When Mn2WGa [Fm-3m] is calculated with r²SCAN, the log moment slope with log volume is 1.14 and the hydrostatic bulk modulus is 150 GPa.

When Ti8MnGa2 [Immm] is calculated with r²SCAN, the log moment slope with log volume is 3.95 and the hydrostatic bulk modulus is 106 GPa.

We ran r²SCAN on Hf2Co3CuAl2 [P3m1] and found that its log moment slope with log volume is 2.37 and its hydrostatic bulk modulus is 143 GPa.

We ran r²SCAN on Zr4Fe3Al16 [P4/mmm] and found that its log moment slope with log volume is 8.28 and its hydrostatic bulk modulus is 107 GPa.

We ran r²SCAN on Ba2CuRuO6 [I4/mmm] and found that its log moment slope with log volume is -0.08 and its hydrostatic bulk modulus is 120 GPa.

When Mn3Rh3Pt2 [Cmmm] is calculated with r²SCAN, the log moment slope with log volume is 0.62 and the hydrostatic bulk modulus is 193 GPa.

When ordered Ba0.5Ca1.5Mg [P4/mmm] is calculated with r²SCAN, the log moment slope with log volume is 1.03 and the hydrostatic bulk modulus is 18.4 GPa.

When Ta8Fe [I4/mmm] is calculated with r²SCAN, the log moment slope with log volume is 3.80 and the hydrostatic bulk modulus is 191 GPa.

We ran r²SCAN on Y2FeNiSi4 [Amm2] and found that its log moment slope with log volume is 2.29 and its hydrostatic bulk modulus is 120 GPa.

When La3NiAg [C2/m] is calculated with r²SCAN, the log moment slope with log volume is 1.41 and the hydrostatic bulk modulus is 37.6 GPa.

When VCrMn2 [P4/mmm] is calculated with r²SCAN, the log moment slope with log volume is 0.99 and the hydrostatic bulk modulus is 95.5 GPa.

When Nb3Te4 [C2/m] is calculated with r²SCAN, the log moment slope with log volume is 1.87 and the hydrostatic bulk modulus is 68.0 GPa. In experiments on Nb3Te4 (P63/m), the bulk modulus is 70 GPa (synchrotron powder X-ray diffraction in a diamond anvil cell).

When CrCoAs2 [Pmn21] is calculated with r²SCAN, the log moment slope with log volume is 1.29 and the hydrostatic bulk modulus is 89.0 GPa.

When Ti2V2Rh [I4/mmm] is calculated with r²SCAN, the log moment slope with log volume is 10.3 and the hydrostatic bulk modulus is 145 GPa.

When VSe2 [C2/m] is calculated with r2SCAN+rVV10, the log moment slope with log volume is 0.76 and the hydrostatic bulk modulus is 29.9 GPa. When VSe2 (1T trigonal, P-3m1) is measured, the bulk modulus is 46.5 GPa (300 K, high-pressure powder x-ray diffraction).

We ran r²SCAN on CaMn6GaGe5 [P-6m2] and found that its log moment slope with log volume is 1.34 and its hydrostatic bulk modulus is 61.2 GPa.

We ran r²SCAN on Fe2MnGa [Immm] and found that its log moment slope with log volume is 0.79 and its hydrostatic bulk modulus is 118 GPa.

We ran r²SCAN on Zr2Mn4P3 [P-62m] and found that its log moment slope with log volume is 1.72 and its hydrostatic bulk modulus is 150 GPa.

We ran r²SCAN on Ag3Cu2F7 [I4/mmm] and found that its log moment slope with log volume is 0.16 and its hydrostatic bulk modulus is 83.9 GPa.

When NaCl-type gadolinium bismuthide is calculated with r2SCAN+rVV10, the log moment slope with log volume is 0.03 and the hydrostatic bulk modulus is 58.2 GPa.

We ran r²SCAN on MnCu5Ge2 [P4/mmm] and found that its log moment slope with log volume is 0.62 and its hydrostatic bulk modulus is 128 GPa.

When Tb5CuBi3 [P-62m] is calculated with r2SCAN+rVV10 (remark: 4f moments left out), the log moment slope with log volume is 3.14 and the hydrostatic bulk modulus is 68.1 GPa.

We ran r²SCAN on DyFe4Al8 [I4/mmm] (remark: 4f moments left out) and found that its log moment slope with log volume is 1.53 and its hydrostatic bulk modulus is 119 GPa.

We ran r²SCAN on La2RhAl4Ge2 [I4/mmm] and found that its log moment slope with log volume is -0.93 and its hydrostatic bulk modulus is 84.9 GPa.